Calculated properties

formula & symmetry & case & method & remark & result & measured \\
\hline
pyrite-type MgTe2 & Pa-3 & - & TASK & - & calculated smallest direct gap 1.710 eV & - \\
AgCuNiIn & F-43m & - & DFT (PBEsol) & - & volume 14.8 Å³ per atom & - \\
InAlO3 & Cm & - & MACE-MPA-0 (machine-learned potential) & - & volume 11.8 Å³ per atom & - \\
RbAlO2 & Fd-3m & -0.8% biaxial strain in the (111) plane & HSE06@PBE & - & calculated smallest direct gap 5.089 eV & - \\
ordered Sc0.5In0.25Ga0.25N & P3m1 & P3m1 configuration, 30% heteroatomic pairs & PET-OMat-S (machine-learned potential) & - & volume 14.3 Å³ per atom & - \\
Pb3Zn2SeTe4 & C2/m & uniaxial strain ∥ [100]: +1.6% & PET-MAD-S 1.6 (machine-learned potential) & - & energy relative to the unstrained cell 0.386 meV/atom; uniaxial stress, positive in tension 0.233 GPa & - \\
ordered Cd0.4Zn0.6S0.6Se0.4 & R3m & uniaxial strain ∥ [0001]: -3% & Stillinger-Weber (force field) & - & volume 22.6 Å³ per atom & - \\
Ca3La3Sn2 & Pmmm & -3% isotropic strain within the (001) plane & DFT (PBEsol) & - & longest distance from La to its first shell of neighbours 3.576 Å; strain normal to the (001) plane 2.041 % & - \\
Hf3V2S2Se8 & P3m1 & - & PBE+D3(BJ) & - & formation energy -1.08 eV per atom & - \\
ordered PbGeSe1.5Te1.5 & Cm & - & rVV10 & - & lattice constant a 19.64 Å; lattice constant b 4.207 Å; lattice constant c 7.390 Å; density 6.612 g/cm³; mean distance to the nearest neighbour 2.829 Å; β of the conventional cell 104.0 ° & - \\
Rb2SeBr6 & Fm-3m & - & PET-OMAD-S (machine-learned potential) & - & bulk modulus 13 GPa & - \\
InAl2B3N6 & P-6m2 & - & rVV10 & - & formation energy 0.25 eV per atom & - \\
LiPdAl2 & Fm-3m & - & PET-OMAD-S (machine-learned potential) & without LO-TO splitting & highest zone-center phonon frequency 421 cm⁻¹ & - \\
AgF & Pm-3m & - & DFT (PBEsol) & - & volume 12.9 Å³ per atom & AgF (Fm-3m): volume = 14.89 Å³/atom (diffraction) \\
SrHfP2 & R-3m & 1.5 GPa & DFT (PBEsol) & - & density of states within about 0.2 eV of the Fermi level 0.156 states/eV per atom; mean Fermi velocity 6.096 10⁵ m/s & - \\
CuGeO2 & Cmc21 & - & SevenNet-l3i5 (machine-learned potential) & - & formation energy -0.74 eV per atom & - \\
wurtzite AlN & - & +1.2% isotropic strain within the (0001) plane & PET-MAD-S 1.6 (machine-learned potential) & - & energy relative to the unstrained cell 4.013 meV/atom; mean in-plane stress, positive in tension 5.033 GPa & - \\
Hg2PI & P3m1 & - & PBEsol+D3(BJ) & - & density of states within about 0.2 eV of the Fermi level 0.068 states/eV per atom & - \\
ZrSiC2 & P63mc & - & DFT (PBE) & - & hole mass (harmonic mean over directions) 0.231 m_e & - \\
Au3Ag3Sn2 & Pmm2 & at 2.5 GPa & revPBE & - & volume 20.1 Å³ per atom & - \\
ScGaNb2O8 & C222 & - & PET-OMat-S (machine-learned potential) & without LO-TO splitting & highest zone-center phonon frequency 882 cm⁻¹ & - \\
Co2PdNi & Pmmm & - & PET-OMat-S (machine-learned potential) & - & shear modulus (Hill average) 81.21 GPa; Young's modulus (Hill average) 211.3 GPa; Poisson's ratio (Hill average) 0.301; longitudinal speed of sound in a polycrystal 5.420 km/s; transverse speed of sound in a polycrystal 2.893 km/s; elastic Debye temperature 419.0 K & - \\
Y2Ti2O3S3 & P-4m2 & at 2.5 GPa & DFT (PBEsol) & - & change in volume -2.427 % & - \\
WHfS2Te2 & P-6m2 & +1% biaxial (0001) strain at constant perpendicular cell length & rev-vdW-DF2 & - & calculated band gap 0.00 eV & - \\
InB6Sb7 & R3m & - & DFT (PBE) & - & density of states within about 0.4 eV of the Fermi level 0.197 states/eV per atom & - \\
ordered Mg0.5Hg0.5Se0.25Te0.75 & Fmm2 & - & PET-OMAD-S (machine-learned potential) & - & bulk modulus 39 GPa & - \\
K2PdC2 & P-3m1 & -2.25% biaxial (10-10) strain at constant perpendicular cell length & DFT (PBEsol) & - & calculated smallest direct gap 1.224 eV & unstrained K2PdC2 (P-3m1): smallest direct gap = 2.55 eV (powder, diffuse reflectance) \\
vacancy-ordered double perovskite Rb2TiCl6 & Fm-3m & - & DFT (PBE) & - & volume 30.0 Å³ per atom & volume = 27.13 Å³/atom (diffraction) \\
ordered ZrSe0.75S0.25 & Pm-3m & - & rev-vdW-DF2 & - & bulk modulus 118 GPa & - \\
ScInO3 & R32 & +2% isotropic strain within the (0001) plane & SevenNet-0 (machine-learned potential) & - & volume 12.9 Å³ per atom & - \\
ordered YSc0.5Al0.5N2 & R-3m & - & PET-OMat-S (machine-learned potential) & - & volume 12.3 Å³ per atom & - \\
Hf3GeO8 & Cmmm & at 12 GPa & DFT (r2SCAN) & - & longest distance from O to its first shell of neighbours 2.513 Å; change in volume -4.084 % & - \\